First-principles data

1. rhombohedral Mg3Cu3In in R-3m, on the lattice of Mg3Rh3In: HISS (remark: doubtful) density of states within about 0.2 eV of the Fermi level 0.293 states/eV per atom
2. monoclinic ZrTiN2 in C2/m: hybrid DFT (HSE06) density of states within about 0.4 eV of the Fermi level 0.318 states/eV per atom, highest zone-centre vibration of the computed cell 539.1 cm⁻¹
3. orthorhombic N in Immm: HSE06+D3 theoretical smallest direct gap 9.717 eV [experiment: N2 (Pa-3): optical gap = 8.5 eV (film, 6 K, VUV absorption)]
4. Be2Cd2SeTe3 in Amm2: DFT (PBEsol) hole mass (harmonic mean over directions) 0.227 m_e, shear modulus (Hill average) 23.02 GPa, Young's modulus (Hill average) 60.18 GPa, Poisson's ratio (Hill average) 0.307, longitudinal speed of sound in a polycrystal 3.848 km/s
5. cubic Eu2FeH6 in Fm-3m, -0.5% biaxial strain in the (001) plane: DFT (r2SCAN) (remark: without LO-TO splitting) top optical phonon 1621 cm⁻¹
6. tetragonal Ti2MnFeRu4 in I4/mmm: hybrid DFT (HSE06) energy of formation -0.54 eV per atom
7. HfSiO4 in I41/amd: mBEEF theoretical band gap 5.99 eV [experiment: HfSiO4 (amorphous): band gap = 6.0 eV]
8. tetragonal Na2ZnSiSe4 in I-4: DFT (LDA) theoretical band gap 2.07 eV
9. monoclinic La2Y2PSbBi2 in P2/m: DFT (r2SCAN) density of states within about 0.4 eV of the Fermi level 0.148 states/eV per atom, highest zone-centre vibration of the computed cell 219.9 cm⁻¹, energy of mixing from La4PSbBi2 and Y4PSbBi2 in the P2/m structure 23.33 meV/atom
10. RbKMg2As2 in P4mm: DFT (r2SCAN) mean electron mass 0.17 electron masses
11. orthorhombic Zn2TiO4 in Imma: TASK theoretical smallest direct gap 2.531 eV [experiment: Zn2TiO4 (cubic inverse spinel, Fd-3m): optical gap = 3.44 eV (direct Tauc plot, phase assigned within multiphase powder, diffuse reflectance Tauc plot)]
12. monoclinic Hg4Zn2SeTe5 in Cm: N12 (remark: doubtful: it includes the strain energy of another functional's geometry) energy of formation -0.22 eV per atom
13. tetragonal YNbO4 in I41/a, +2.4% biaxial strain in the (001) plane: DFT (r2SCAN) lowest optical phonon at the zone centre (negative if imaginary) 121.2 cm⁻¹, mean electronic relative permittivity 4.376, long-wavelength refractive index (mean over directions) 2.092, birefringence (extraordinary less ordinary index) -0.080
14. tetragonal Sr2STe in P4/mmm, on the lattice of Ba2STe: hybrid DFT (HSE06) theoretical band gap 3.07 eV
15. Ba2PdAuP2 in P-6m2, at 2 GPa: DFT (r2SCAN) (remark: without LO-TO splitting) top optical phonon 261 cm⁻¹
16. Tl3H2F in I4/mmm: vdW-DF (remark: without LO-TO splitting) top optical phonon 741 cm⁻¹
17. monoclinic ZnSbAs2 in Cm: PET-OMAD-S (machine-learned potential) bulk modulus 63 GPa
18. TeSe2 in C2: optB86b-vdW (remark: doubtful: it relaxed to a cell whose proportions differ from the given one's by over 8%) lowest optical phonon at the zone centre (negative if imaginary) 94.49 cm⁻¹
19. Nb3Co2Cu in P-3m1, +2% uniaxial strain along [11-20], other dimensions held: DFT (PBEsol) density of states within about 0.2 eV of the Fermi level 0.863 states/eV per atom, energy relative to the unstrained cell 5.239 meV/atom, uniaxial stress, positive in tension 5.802 GPa
20. tetragonal Ti2Ge in I4/mcm, on the lattice of Hf2Ge: DFT (PBEsol) density of states within about 0.2 eV of the Fermi level 0.674 states/eV per atom
21. tetragonal Mg2ZrIn in P4/mmm: PET-OMat-S (machine-learned potential) shear modulus (Hill average) 44.26 GPa, Young's modulus (Hill average) 107.1 GPa, elastic constant C11 104.5 GPa, elastic constant C12 59.61 GPa, elastic constant C13 32.18 GPa, elastic constant C33 101.1 GPa
22. rhombohedral LaAlPAs in R3m, on the lattice of TlAlPAs: r2SCAN+D3(BJ)-ATM theoretical smallest direct gap 1.540 eV
23. rhombohedral Pd3S2 in R32: HISS density of states within about 0.2 eV of the Fermi level 0.278 states/eV per atom
24. tetragonal ZnSnBi2 in I-42d: BEEF-vdW theoretical band gap 0.00 eV